Simulation summary

PBEsol run on Si3GeSn2 (I-4m2), [001]–[110] shear strain: +4.5% (remark: doubtful: the gap is so narrow that the bands may be crossed or inverted) finished: theoretical band-gap energy = 0.0 eV
HSE06 run on PbTiO2S (P4/mmm) finished: theoretical band-gap energy = 0.8 eV
HSE06@PBE run on Pb2HfGeN4 (Cm), uniaxially strained by +3% along [100] finished: theoretical band-gap energy = 2.6 eV
GW (G0W0 from PBE) run on lithium zirconium fluoride (Li2ZrF6) (P-31m) finished: theoretical band-gap energy = 11.0 eV
AM05 run on Hg6SSe5 (P3m1), at the lattice parameters of Cd6SSe5 finished: theoretical band-gap energy = 0.0 eV
HSE06+D3(BJ) run on cesium rubidium bromide (Cs5RbBr6) (P2/m), uniaxially strained by -2.4% along [100] finished: theoretical band-gap energy = 5.4 eV
r2SCAN run on tin zinc oxide (SnZnO2) (P-6m2) finished: theoretical band-gap energy = 0.0 eV
LDA run on CaCdO2 (P4/mmm) finished: theoretical band-gap energy = 0.4 eV; vs expt.: Cd0.5Ca0.5O (alloy, Fm-3m): optical gap 2.83 eV
PBEsol run on intermetallic MgMnCo2Ag2 (P21/m) finished: theoretical band-gap energy = 0.0 eV
PBE run on intermetallic V3Fe3Sn2 (P-6m2), uniaxially strained by +3% along [0001] finished: theoretical band-gap energy = 0.0 eV
HSE06 run on akimotoite (MgSiO3) (R-3) finished: theoretical band-gap energy = 8.0 eV; vs expt.: MgSiO3 (enstatite, Pbca): band gap 8.8 eV (300 K, normal-incidence specular reflectance)
PBE0@PBE run on cubic Cs2AgSbBr6 finished: theoretical band-gap energy = 2.3 eV; vs expt.: band gap 1.64 eV (double perovskite, indirect)
PBEsol run on wurtzite GaAs (P63mc), on the lattice of AlAs finished: theoretical band-gap energy = 0.4 eV; vs expt.: unstrained GaAs (phase not stated): band gap 1.4 eV (cesiated surface)
r2SCAN run on zinc-blende GaSb (F-43m) finished: theoretical band-gap energy = 0.5 eV; vs expt.: band gap 0.67 eV (direct)
PBE0@PBE run on α-Si3N4 (P31c), +0.8% uniaxial strain along [0001] finished: theoretical band-gap energy = 6.9 eV; vs expt.: unstrained Si3N4 (P31c): optical gap 5.6 eV (powder, diffuse reflectance edge)
PBE run on B1 SrO, P = 4 GPa finished: theoretical band-gap energy = 3.3 eV; vs expt.: SrO (Fm-3m) at ambient pressure: band gap 6.0 eV
PBEsol run on SrSiP (R3) finished: theoretical band-gap energy = 0.0 eV
PW91 run on yttrium indium aluminum nitride (YInAlN3) (Imm2) finished: theoretical band-gap energy = 1.3 eV
LDA run on InGa5As3P3 (P3m1) finished: theoretical band-gap energy = 0.2 eV
vdW-DF-cx run on Sn3C2Ge (Cm) finished: theoretical band-gap energy = 0.0 eV
PBEsol run on niobium platinum palladium silicide (Nb2PtPdSi2) (Pmn21), +3% (001) biaxial strain finished: theoretical band-gap energy = 0.0 eV
HSE06 run on Pb2SnSe3 (P-3m1) finished: theoretical band-gap energy = 0.5 eV; vs expt.: Pb2SnSe3 (alloy, Fm-3m): band gap 0.1 eV (film, doped, 2 K, infrared Landau-level magneto-spectroscopy)
PBE0 run on tin silicide (SnSi3) (P-3m1), -1.5% (10-10) biaxial strain finished: theoretical band-gap energy = 0.0 eV
PBE0 run on titanium iron chloride (TiFeCl6) (R3) finished: theoretical band-gap energy = 2.5 eV
HSE06@PBE run on Cd3SeTe2 (I-4m2), -1.2% uniaxial strain along [100] finished: theoretical band-gap energy = 1.2 eV
HSE06 run on Ge2Sc2Te5 (P-3m1) finished: theoretical band-gap energy = 1.0 eV
HSE06 run on MnNi3F8 (P2/m), -2.4% biaxial strain in the (001) plane finished: theoretical band-gap energy = 4.2 eV
HSE06@PBE run on magnesium zinc oxide (MgZn2O3) (P-3m1), +3% (0001) biaxial strain finished: theoretical band-gap energy = 3.5 eV; vs expt.: MgZn2O3 (alloy, P63mc): band gap 3.99 eV (film, optical transmission)
PW91 run on CsCl-type RuSi (Pm-3m), +1.5% (110) biaxial strain finished: theoretical band-gap energy = 0.0 eV; vs expt.: unstrained RuSi (P213): band gap 0.31 eV (activated resistivity)
r2SCAN run on tungsten molybdenum nitride (WMo3N4) (C2/m), [100]–[010] shear strain: +6.75% finished: theoretical band-gap energy = 0.0 eV
HSE06 run on Al4As3Sb (Pmm2), at the lattice parameters of Ga4As3Sb finished: theoretical band-gap energy = 1.5 eV
PBEsol run on HfWN2 (P-6), +2.25% biaxial strain in the (0001) plane, other dimensions held finished: theoretical band-gap energy = 0.0 eV